Simulation summary

Pb<sub>3</sub>Mg<sub>2</sub>S<sub>5</sub> [I4/mmm] by HSE06 => V/N 23.5 Å^3/atom
ordered GaTe<sub>0.125</sub>Se<sub>0.5</sub>S<sub>0.375</sub> [P3m1], at 1 GPa by r²SCAN+D3(BJ) => V/N 23.3 Å^3/atom
W<sub>5</sub>MoN<sub>6</sub> [P3m1], (0001)-plane biaxial strain: -2% by BEEF-vdW => V/N 11.6 Å^3/atom
ordered Hf<sub>0.5</sub>Zr<sub>0.5</sub>Se<sub>1.75</sub>Te<sub>0.25</sub> [Pm], +1.5% [100] uniaxial strain by HSE06+D3 => V/N 26.7 Å^3/atom
CaPb<sub>2</sub>Te<sub>3</sub> [Immm] by r²SCAN => V/N 34.3 Å^3/atom
Ti<sub>2</sub>Cu [Fd-3m] by EAM (force field) => V/N 15.9 Å^3/atom
Mg<sub>2</sub>ZnAs<sub>2</sub> [Ibam], +1.5% [001] uniaxial strain by PBEsol => V/N 19.6 Å^3/atom
Mg<sub>6</sub>Si<sub>2</sub>NF [Fm-3m] by HSE06 => V/N 15.5 Å^3/atom
PbCdSn<sub>2</sub>S<sub>4</sub> [P2/m] by HSE06 => V/N 24.2 Å^3/atom
TaAu<sub>3</sub> [P-6m2] by PBEsol => V/N 17.1 Å^3/atom
Rh<sub>7</sub>Ag [Fm-3m], (001)-plane biaxial strain: -1.2% by GFN1-xTB (tight binding) => V/N 14.6 Å^3/atom
Cs<sub>3</sub>Rb<sub>2</sub>CuBiSb [R3m], at 2 GPa by PBEsol => V/N 37.2 Å^3/atom
V<sub>3</sub>SnO<sub>8</sub> [P2], (100)-plane biaxial strain: +1.5% by PBEsol => V/N 10.3 Å^3/atom
ordered Hf<sub>0.5</sub>Zr<sub>0.5</sub>Zn<sub>6</sub>In [I4/mmm] by r²SCAN => V/N 16.6 Å^3/atom
BaVCoP2 [I-4m2], at 1.5 GPa by SevenNet-l3i5 (machine-learned potential) => V/N 19.1 Å^3/atom
ordered WSe<sub>1.25</sub>Te<sub>0.75</sub> [P3m1] by PET-OMat-S+D3(BJ) (machine-learned potential) => V/N 21.6 Å^3/atom
tetragonal diiron boride [I4/mcm] by LDA (remark: doubtful) => V/N 8.2 Å^3/atom [expt.: volume = 9.24 Å³/atom (diffraction)]
W<sub>5</sub>Sb<sub>4</sub> [I4/m] by r²SCAN => V/N 21.5 Å^3/atom
Nb11Ru [Immm], +3% uniaxial strain along [010] by r²SCAN => V/N 17.7 Å^3/atom
Al8N4P2SbAs [Cm] by PET-OMat-S (machine-learned potential) => V/N 15.6 Å^3/atom
Sc<sub>2</sub>InB<sub>2</sub>N<sub>5</sub> [R3m], at 1.5 GPa by r²SCAN => V/N 11.6 Å^3/atom
Hf<sub>3</sub>Au [P4/mmm] by PBEsol => V/N 20.2 Å^3/atom
GaAlSe2 [I4/mcm], +1% biaxial strain in the (001) plane by PET-MAD-S 1.6 (machine-learned potential) => V/N 24.4 Å^3/atom
FePtAl [P6<sub>3</sub>/mmc] by PBEsol => V/N 13.6 Å^3/atom